Calculated properties

Task: estimate the hybrid DFT (HSE06) result for Ca2SSe (R-3m).
Answer: computed lowest direct bandgap 3.998 eV

Task: estimate the MACE-MPA-0 (machine-learned potential) result for YGaN2 (I-42d) (remark: without LO-TO splitting).
Answer: top zone-centre optical mode 564 cm^-1

Task: estimate the BEEF-vdW result for LaPdZnGe₂ (#119) (-2% biaxial strain parallel to (110)).
Answer: density of states within about 0.2 eV of the Fermi energy 0.277 states/eV per atom, strain energy 7.796 meV atom⁻¹ and mean biaxial stress (tension positive) -3.064 GPa

Q: What does hybrid DFT (HSE06) give for NaCaLaF₆ (#143)?
A: The computed lowest direct bandgap is 9.564 eV.

Q: What does SevenNet-0 (machine-learned potential) give for TlPO₄ (#82) (remark: doubtful: it relaxed to a cell whose proportions differ from the given one's by over 8%)?
A: The cell volume per atom is 19.0 Å³/atom.
In experiments on TlPO4 (Cmcm), the volume is 12.73 Å³/atom (diffraction).

Task: estimate the DFT (PBEsol) result for AgZnAlTe3 (Cm) (remark: without LO-TO splitting).
Answer: top zone-centre optical mode 325 cm^-1

Task: estimate the DFT (r2SCAN) result for ScHfCuZn (#99).
Answer: formation energy from the elements -0.24 eV atom⁻¹

Task: estimate the DFT (LDA) result for Sn₂Pt₂S₇Te (#8) (remark: doubtful: it includes the strain energy of another functional's geometry).
Answer: formation energy from the elements -0.48 eV atom⁻¹